Task: estimate the DFT-PBEsol result for ScBaTe2F (No. 123) (remark: doubtful: the gap is so narrow that the bands may be crossed or inverted).
Answer: calculated smallest valence-to-conduction band gap at the same k-point 0.115 eV

Task: estimate the GFN1-xTB (tight binding) result for SnPd7 (No. 225).
Answer: polycrystalline longitudinal sound velocity 4.240 km/s, S-wave velocity of the polycrystalline material 1.678 km/s and Debye temperature derived from elastic moduli 228.0 K

Q: What does LDA (VWN) give for Na2BaSrBi2 (P-4m2)?
A: The conduction-band effective mass is 0.12 m0.

Q: What does HSE06+D3(BJ) give for ZrHf2S2Se4 (No. 156)?
A: The calculated smallest valence-to-conduction band gap at the same k-point is 1.814 eV.

Q: What does DFT (LDA) give for CaLa2Ga3 (P4/mmm) (+2.4% uniaxial strain along [001], other dimensions held)?
A: The density of electronic states g(E) within roughly 0.2 eV on either side of the Fermi level is 0.819 states/eV per atom.

Q: What does BEEF-vdW give for IrSc4Mg3 (No. 123) (remark: doubtful)?
A: The magnetization M is 0.08 Bohr magnetons per atom.

Task: estimate the DD-RSH-CAM result for ordered SrBr0.75Cl1.25 (No. 6).
Answer: calculated Eg 8.07 eV

Q: What does EAM (force field) give for AgPt8 (No. 139) (using the Pt8Cu cell parameters)?
A: The wavenumber of the lowest-lying optical phonon at the Brillouin zone centre (negative if imaginary) is 90.46 cm-1.

Task: estimate the r2SCAN+D4 result for KHI2 (No. 140) (remark: without LO-TO splitting).
Answer: highest optical phonon frequency at Γ 765 cm-1

Q: What does DFT-PBEsol give for Zn3Cd3SeTe5 (No. 156)?
A: The E_f is -0.39 eV atom⁻¹.

Task: estimate the AM05 result for KBr2 (No. 12) (+4.5% (100) biaxial strain).
Answer: wavenumber of the lowest-lying optical phonon at the Brillouin zone centre (negative if imaginary) 24.56 cm-1

Task: estimate the DFT-r2SCAN result for LaC2 (Fmmm).
Answer: calculated Eg 0.00 eV
In experiments on LaC2 (tI6 (CaC2 type), I4/mmm), the band gap is 0 eV (a metal, no gap).

Q: What does PET-OMAD-S (machine-learned potential) give for Rb4HCl2Br (No. 10) (+0.5% uniaxial strain parallel to [100]) (remark: without LO-TO splitting)?
A: The highest optical phonon frequency at Γ is 454 cm-1.

Task: estimate the DFT-PBEsol result for Al3CuAs2Se2 (No. 115) (remark: doubtful).
Answer: average high-frequency dielectric constant 8.994 and static refractive index n(0) averaged over directions 2.999

Q: What does DFT-r2SCAN give for MgBa2S2Br2 (No. 139) (-1% (100) biaxial strain)?
A: The calculated smallest valence-to-conduction band gap at the same k-point is 3.304 eV.

Task: estimate the PET-OMat-S (machine-learned potential) result for In3Ge (No. 139) (remark: doubtful: it relaxed to a cell whose proportions differ from the given one's by over 8%).
Answer: isotropic shear modulus μ (Hill approximation) 14.13 GPa, E_VRH 38.51 GPa, single-crystal elastic constant C11 60.44 GPa, single-crystal elastic constant C12 39.84 GPa, single-crystal elastic constant C13 37.74 GPa and single-crystal elastic constant C33 68.59 GPa

Task: estimate the LMBJ result for AgYPbS2Se (No. 63).
Answer: mh* (harmonic average over directions) 1.083 m0

Task: estimate the DFT-r2SCAN result for TiSc2GeC (No. 123).
Answer: volumetric mass density 4.538 g/cm³, average nearest-neighbor distance 2.325 Å, length of lattice vector a 4.416 Å, unit-cell parameter c 4.173 Å and average distance from the Ge site to its 12 nearest neighbors 3.066 Å

Task: estimate the PET-OMat-S (machine-learned potential) result for ordered HgS0.75Te0.25 (No. 115).
Answer: cell volume per atom 29.3 Å³/atom

Task: estimate the DFT-r2SCAN result for Co6VMnSi4 (No. 12).
Answer: magnetization M 0.83 Bohr magnetons per atom

Q: What does PET-OMat-S (machine-learned potential) give for Ba2SrO3 (Cmcm)?
A: The cell volume per atom is 20.1 Å³/atom.

Task: estimate the DFT-HSE06 result for HgO2 (No. 205) (at 10 GPa).
Answer: cell volume per atom 12.6 Å³/atom
In the lab, HgO2 (Pbca) at ambient pressure shows a volume of 14.62 Å³/atom (diffraction).

Q: What does optPBE-vdW give for ordered Mg0.5Zn0.5Hf2In3 (No. 12)?
A: The E_f is -0.13 eV atom⁻¹.

Task: estimate the DFT-PBEsol result for HgCaI2 (No. 166) (+3% (11-20) biaxial strain).
Answer: ΔE vs. the undeformed cell 3.526 meV per atom and direction-averaged in-plane stress σip (positive for tension) 0.437 GPa